Simulation summary

Compound, Space group, Case, Theory, Remark, Computed electronic band gap [eV], lab value
GeBi4STe6, P-3m1, -, DD-r2SCANH+SOC, doubtful: the gap is so narrow that the bands may be crossed or inverted, 0.1, -
Sn4Zn2SeTe5, P3m1, -, HSE06, -, 0.0, -
LaBi₂O₄Br, P4/mmm, +0.8% uniaxial strain along [100], LDA, -, 1.0, -
NiSi (nickel monosilicide), I4₁/amd, -, HSE06, -, 0.0, "NiSi (Pnma): band gap = 0 eV (metallic, no gap)"
MgCuAgSiSe4, I-4, -, LDA, -, 0.6, -
ZnAl₂GeN₄, Pm, -, HSE06, -, 3.0, -
BaCO₃ (barium carbonate), Ama2, -, HSE06, -, 6.0, -
SnTe (tin monotelluride), P6₃/mmc, -, HSE06, -, 0.6, "SnTe (rock salt): band gap = 0.18 eV (300 K, direct)"
Ta₃N, P6̄m2, -, optB88-vdW, -, 0.0, -
MgZnO₂, P3m1, -1% biaxial strain in the (0001) plane, HSE06, -, 3.3, "Mg0.5Zn0.5O (alloy): band gap = 4.5 eV (film, metastable solid solution)"
NiO (nickel monoxide), Cmcm, -, AM05, -, 0.0, "NiO (rocksalt (cubic), Fm-3m): band gap = 4.3 eV"
RuCu₃Al₄, Cmmm, -, HSE06, -, 0.0, -
Cd₃STe₂, Cmc2₁, on the lattice of Hg3STe2, SG4, -, 0.8, -
orthorhombic barium disilicide, -, -, HSE06, -, 1.4, "band gap = 1.3 eV (orthorhombic, BaSi2 type, 300 K, indirect; one of two listed values)"
MgO (magnesia), R3m, -, r2SCAN, -, 4.3, "MgO (rock-salt, Fm-3m): band gap = 7.8 eV (approximate)"
AsPO₂F₆, P1̄, -, PBEsol+D3(BJ), -, 5.0, -